Computed values

formula  symmetry  system  functional  result  lab value
cubic IrLiSnTi  F-43m  -  DFT-r2SCAN  ΔHf -0.76 eV per atom  -
triclinic Co₂O₁₀V₃  P-1  -  DFT-r2SCAN  maximum local magnetic moment 0.61 μ_B; magnetisation μ0M 0.08 T; abs(P(EF)) 95 %; magnetic energy difference ΔE = E_other − EFM (lowest-energy other order) 63 meV per magnetic atom  -
TlFeSe2  C2/m  -  DFT-PBE  net magnetization 0.00 Bohr magnetons per atom  -
brucite-type ferrous hydroxide  -  -  DFT-PBE  maximum local magnetic moment 3.43 μ_B; magnetisation μ0M 0.00 T; magnetic energy difference ΔE = E_other − EFM (lowest-energy other order) -3 meV per magnetic atom  ordered moment = 3.5 μB (for Fe, 10 K, neutron powder diffraction)
rhombohedral F₆MoV  R-3  -  r²SCAN+rVV10  cell volume per atom 12.6 Å³/atom  -
cubic Ca₄S₃Se  Pm-3m  -  r²SCAN+rVV10  density ρ 2.95 g/cm^3; ΔE vs. competing phases 13 meV atom⁻¹; E_coh 5.03 eV per atom  -
cubic Li₅Mn₃Sb₄  P-43m  -  DFT-r2SCAN  density ρ 4.21 g/cm^3; ΔE vs. competing phases 45 meV atom⁻¹; E_coh 2.81 eV per atom; electronic density of states at the Fermi level N(EF) 0.19 per eV per atom  -
monoclinic PdRb₂S₃  C2/c  -  DFT-HSE06  calculated lowest direct bandgap 1.98 eV  -
orthorhombic Cs₂S₄Zn₃  Ibam  -  r²SCAN+rVV10  density ρ 4.34 g/cm^3; E_coh 3.29 eV per atom  density = 4.22 g/cm³ (Cs2Mn3S4 type, directly measured density)
Rb3TaTe5  P63/m  -  DFT-r2SCAN  net magnetization 0.00 Bohr magnetons per atom  -
orthorhombic AlBCs₂H₆  Cmcm  start: r²SCAN  G₀W₀@r²SCAN  smallest direct energy gap from single-shot GW with r²SCAN orbitals and eigenvalues 2.02 eV; Eg,dir − Eg (G0W0 on r2SCAN) 0.00 eV  -
orthorhombic aluminum oxybromide  Pmmn  -  r²SCAN+rVV10  rigidity modulus 36 GPa; elastic modulus (E) 88 GPa  -
cubic AsFe₂Mn  Fm-3m  -  DFT-PBE  maximum local magnetic moment 2.61 μ_B; magnetisation μ0M 1.01 T; abs(P(EF)) 94 %; magnetic energy difference ΔE = E_other − EFM (lowest-energy other order) 21 meV per magnetic atom  -
orthorhombic B₄Co₂GdNi₂  Pmmn  -  DFT-r2SCAN  rigidity modulus 91.6 GPa; elastic modulus (E) 242 GPa  -
tetragonal B₂Ir₂K  I4/mmm  -  DFT-r2SCAN  ΔHf -0.34 eV per atom  -
tetragonal Cs₃LiSi₅  P4mm  -  DFT-r2SCAN  calculated electronic band gap 1.04 eV  -
K3As  P63/mmc  -  DFT-r2SCAN  cell volume per atom 37.2 Å³/atom  volume = 36.99 Å³/atom (diffraction)
V3O5  P-1  -  r²SCAN+U  cell volume per atom 10.3 Å³/atom  V3O5 (C2/c): volume = 10.17 Å³/atom (diffraction)
LaEuO2S  P3m1  -  DFT-r2SCAN  maximum local magnetic moment 6.03 μ_B; magnetisation μ0M 0.75 T; magnetic energy difference ΔE = E_other − EFM (lowest-energy other order) 2 meV per magnetic atom  -
tetragonal CaEuO₂  P4/mmm  -  DFT-r2SCAN  density ρ 6.17 g/cm^3; ΔE vs. competing phases 49 meV atom⁻¹; E_coh 5.56 eV per atom; electronic density of states at the Fermi level N(EF) 0.23 per eV per atom  -
monoclinic F₄MnSn  Cc  -  DFT-r2SCAN  altermagnetic (AM) stabilisation energy ΔE = min(E_non-AM) − min(EAM) 1.8 meV per magnetic atom; average altermagnetic spin splitting 0.024 eV; maximal altermagnetic spin-splitting energy 0.14 eV  -
orthorhombic lithium tetrahydroberyllate  Pnma  -  DFT-r2SCAN  cell volume per atom 8.2 Å³/atom  Li2BeH4 (P21/c): volume = 8.76 Å³/atom (293 K, diffraction)
hexagonal B₃IrRh₆  P6₃mc  -  DFT-r2SCAN  cell volume per atom 11.6 Å³/atom  -
trigonal BaMgSe₆Zr₂  P-31m  -  r²SCAN+rVV10  ΔHf -1.69 eV per atom  -